Computed values

We ran DFT (PBEsol) on FeCoPt2 (space group Cmmm, #65) (remark: doubtful: it includes the strain energy of another functional's geometry) and found that its heat of formation is -0.14 eV per atom.
Measurements on HfTiO4 (orthorhombic alpha-PbO2 type, disordered, Pbcn) find a formation enthalpy of -2034 kJ/mol, or -3.513 eV/atom (powder, 298 K, oxide-melt solution calorimetry with tabulated oxide enthalpies). We ran r2SCAN meta-GGA on HfTiO4 (space group P-4m2) and found that its heat of formation is -3.43 eV per atom.
We ran PET-OMat-S (machine-learned potential) on Ag3In4Sb (space group Pm) and found that its heat of formation is 0.02 eV per atom.
Experiment gives NaI (Fm-3m) a volume of 33.90 Å³/atom (diffraction). We ran RPBE on B1 sodium iodide and found that its cell volume per atom is 37.3 A^3/atom.
We ran GW (G0W0 from PBEsol) on HfZr3O8 (space group P-42m, #111) (-1% equibiaxial strain in (110)) and found that its theoretical band-gap energy is 5.72 eV.
We ran GW (G0W0 from PBE) on SnGeO4 (space group Cmmm, #65) (under uniaxial strain of +1.5% in the [001] direction) and found that its theoretical smallest direct gap is 2.413 eV.
We ran HSE06@PBE on YGaN2 (space group R-3m, #166) (at the lattice parameters of YInN2) and found that its theoretical smallest direct gap is 1.975 eV.
When cubic perovskite potassium trifluoronickelate (+1.5% equibiaxial strain in (001)) is calculated with PBE0 (remark: not the ground state), the net magnetization is 0.40 μB per atom.
In experiments on MnS2 (pyrite, Pa-3), the ordered moment is 5 μB (for Mn). When MnS2 (space group Fd-3m) (spins alternating (001) planes) is calculated with r²SCAN+rVV10, the mean density of states in a window of roughly ±0.4 eV centred on EF is 0.172 states/eV per atom and the maximum atom-resolved spin moment is 2.928 μB.
We ran DFT (PBEsol) on RuNiSi2 (space group P21) (+1% biaxial strain in the (001) plane) and found that its strain energy is 2.620 meV/atom and its half-trace of the in-plane stress tensor (compression negative) is 3.592 GPa.
We ran LAK on B2 MgLi and found that its theoretical band-gap energy is 0.00 eV.
We ran r²SCAN+rVV10 on Co3NiSi8 (space group C2/m) (-3.6% uniaxial strain along [001]) and found that its mean density of states in a window of roughly ±0.4 eV centred on EF is 0.245 states/eV per atom, its strain energy is 11.96 meV/atom and its axial stress under uniaxial loading (tensile positive) is -8.799 GPa.
When Co2PtPd (space group Pmmm, #47) (+0.75% equibiaxial strain in (001)) is calculated with DFT (PBEsol), the net magnetization is 1.10 μB per atom.
Measurements on unstrained GaN (F-43m) find a highest zone-centre phonon of 552 cm⁻¹. When zinc-blende GaN (space group F-43m) (+2.4% uniaxial strain along [001], other dimensions held) is calculated with Tersoff (force field) (remark: without LO-TO splitting), the maximum zone-center phonon frequency (no LO-TO splitting) is 761 cm⁻¹.
Experiment gives CdS (F-43m) a volume of 24.81 Å³/atom (diffraction). We ran PBE+D3(BJ) on rock-salt cadmium monosulfide (Pmmn before relaxation) and found that its cell volume per atom is 19.9 A^3/atom.
When SnGeS3Se (space group Ima2, #46) (at the lattice parameters of SnPtS3Se) is calculated with r2SCAN meta-GGA, the average nearest-neighbor distance is 2.481 Å and the average distance from the Ge site to its 6 nearest neighbors is 2.477 Å.